Computed values

formula  symmetry  case  expt.  functional  remark  calculated band-gap energy [eV]
Ti2Co5NiAl4  #139  -  -  HSE06 hybrid DFT  -  0.00
Ga2Se2Te  #109  -  -  evGW0@r2SCAN  -  3.14
Ni8N  Fm-3m  +1.5% uniaxial strain along [001]  -  rMS-RPBEl  -  0.00
Zn4Hg3Se3Te4  #160  (0001) in-plane biaxial strain of +2%, no out-of-plane cell relaxation  -  GGA-PBEsol  -  0.00
W2Mo2NbCrC6  #8  (001) in-plane biaxial strain of -3.6%  -  LAK  -  0.00
Ba2Al2O5  #123  fixed Ba2Sc2O5 cell  -  GGA-PBEsol  -  0.85
NbPt4Se8Te2  #156  at p = 2 GPa  -  rVV10  -  0.00
ZrMo3S6Te2  #156  -  -  LAK  -  0.00
Cs3NbO8  #121  fixed Rb3NbO8 cell  -  HSE06 hybrid DFT  -  4.75
ScPdCu3Ni  #160  (0001) in-plane biaxial strain of +1.5%  -  LDA (VWN)  -  0.00
Mn3Pd7  #12  ferromagnetic (010) planes stacked antiferromagnetically  -  r2SCAN meta-GGA  -  0.00
Lu2IrCo  #123  at p = 5 GPa  -  vdW-DF-cx  -  0.00
SnSSe  P63mc  -  SnSSe (alloy, P-3m1): band gap = 1.59 eV (nanostructure, diffuse reflectance)  HSE06 hybrid DFT  -  1.47
Mg2AgGaSeO3  #8  -  -  MN12-SX  -  2.08
HfTiNbSn  #99  (001) in-plane biaxial strain of +0.8%  -  HSE06 hybrid DFT  -  0.00
Pd4AuNiSn4  #6  -  -  HSE06 hybrid DFT  -  0.00
Ru2Cu3PtAl6  P4/mmm  -  -  GGA-PBEsol  -  0.00
HfZrTi2Se8  -  atomically thin sheet, uniaxial strain ε_yy = +1%, y in-plane and ⊥ shortest lattice vector  -  DFT-LDA  -  0.00
TaPd5Si  #123  -  -  LDA (VWN)  -  0.00
Cs3K2AuBi2  R-3m  +3.6% shear strain between [0001] and [11-20]  -  DFT-LDA  -  0.27
UCo5Si3  #123  (001) in-plane biaxial strain of +0.75%  -  r2SCAN meta-GGA  doubtful: the cell isn't fully relaxed  0.00
TiSiO4  Cmmm  -  -  GW (G₀W₀@HSE06)  -  3.30
AgSn  #65  -  -  SCAN  -  0.00
C6H2B2Cl2Se4  P-1  -3% biaxial strain in the (001) plane  -  DD-r2SCANH  -  4.90
CaB2O4  #66  -  -  r2SCAN meta-GGA  -  6.10
CaSnO3  #127  -  CaSnO3 (Pnma): band gap = 4.6 eV (powder, diffuse reflectance)  GGA-PBEsol  -  2.07
Zn3Cd5S8  #6  -  -  TM  -  1.42
RuCo6  #12  (100) in-plane biaxial strain of -0.5%  -  GGA-PBEsol  -  0.00
Zr2Mo3WO16  #1  (001) in-plane biaxial strain of +1%  -  r2SCAN meta-GGA  -  3.36
Cu4Zn3  Immm  at 5 GPa  -  HISS  -  0.00
SnGeBi4Se8  -  atomically thin sheet, in-plane ε_xx = ε_yy = +2%  -  HSE06+D3(BJ)  -  0.00
Se  #20  +1% strain along [100], no Poisson relaxation  unstrained Se (trigonal): band gap = 1.8 eV (300 K, direct)  TASK  -  1.48